DFT results

[rigid-ion Morse (force field)] Ca2CuFeO4 in P4/mmm (remark: doubtful: it relaxed to a cell whose proportions differ from the given one's by over 8%): min. optical phonon freq. at Γ (imag. as negative) = -59.60 cm-1
[PET-OMat-S (machine-learned potential)] Ru₂Co₃Al₅ in No. 187: mean atomic volume = 13.9 Å³/atom
[DFT-PBE] Pb₂WO₅ in No. 62: directionally averaged hole effective mass (harmonic mean) = 2.337 mₑ
[Stillinger-Weber (force field)] Hg5Se2Te3 in Cm: G_VRH = 15.70 GPa, aggregate Young's modulus Y (VRH) = 42.25 GPa
[DFT-PBEsol] CuAu-I ordered In₀.₅Ga₀.₅As: energy relative to the P3m1 phase = -18.31 meV/atom
[DFT-PBEsol] Al₂O₃ in No. 160: mean atomic volume = 9.1 Å³/atom [measured: Al2O3 (R-3c): volume 8.49 Å³/atom (298 K, diffraction)]
[MACE-MPA-0 (machine-learned potential)] PtPd₂Ni₃Si₃ in No. 6: mean atomic volume = 13.1 Å³/atom
[DFT-PBE] ordered Cd₀.₅Mg₀.₅S₀.₅Se₀.₅ in No. 156: bulk modulus K = 49 GPa
[DFT-PBE] SnGa₂O₄ in No. 40: mean atomic volume = 15.8 Å³/atom
[DFT-PBE] Fe₈Co₇Ni in No. 123, +1% biaxial strain parallel to (001): strain perpendicular to the (001) plane = -1.201 %
[DFT-HSE06] NiO, 2D sheet, strained +2% along both in-plane axes (remark: doubtful: the run may have ended in a false, metastable or unconverged electronic or spin state): calculated energy gap = 0.00 eV
[DFT-PBEsol] BiSbSe₃, 2D sheet: cell parameter a = 4.049 Å, mean NN distance = 2.844 Å, thickness excluding van der Waals radii = 6.916 Å
[optB88-vdW] TiMoN₂ in No. 174, +1.5% biaxial strain parallel to (0001): electronic DOS in a window of about ±0.4 eV centered on the Fermi energy = 0.192 states/eV per atom
[RPBE+D3] ordered K₀.₅Li₀.₅HO in No. 115: formation energy = -1.22 eV/atom
[DFT-PBE] SnZn₂O₃ in No. 186: directionally averaged hole effective mass (harmonic mean) = 1.757 mₑ
[PW91] CaLu2ZrCu4 in R-3m, +1.5% uniaxial strain along [0001], other dimensions held: electronic DOS in a window of about ±0.2 eV centered on the Fermi energy = 0.758 states/eV per atom
[DFT-PBEsol] Nb: mean atomic volume = 17.5 Å³/atom [measured: volume 17.98 Å³/atom (diffraction)]
[rev-vdW-DF2] PtWSe₄ in No. 10, under 4 GPa: electronic DOS in a window of about ±0.2 eV centered on the Fermi energy = 0.548 states/eV per atom
[DFT-PBE] LiBiTi₂O₆ in No. 123: elastic constant C33 = 288.9 GPa, elastic constant C44 = 61.30 GPa, VRH Poisson's ratio = 0.317, polycrystalline P-wave velocity = 6.930 km s⁻¹, shear sound speed (polycrystalline) = 3.591 km s⁻¹, Debye temperature (elastic) = 526.5 K
[Stillinger-Weber (force field)] Cd2HgS2Te in P3m1: mean atomic volume = 27.5 Å³/atom
[DFT-PBE] LiAg3Ir2O6 in C2/m, -2% uniaxial strain along [010]: mean atomic volume = 13.0 Å³/atom [measured: unstrained LiAg3Ir2O6 (C2/m): volume 12.60 Å³/atom (298 K, diffraction)]
[CHGNet 0.3.0+D3(BJ) (machine-learned potential)] cubic BaSnO3 in Pm-3m, +1% uniaxial strain along [001]: mean atomic volume = 14.5 Å³/atom [measured: unstrained BaSnO3 (Pm-3m): volume 13.87 Å³/atom (diffraction)]
[PBE0] GeTiO₄ in No. 216: calculated minimum direct band gap = 6.870 eV
[DFT-PBEsol] Sr₂PbZrO₆ in No. 225: electron band mass = 0.38 mₑ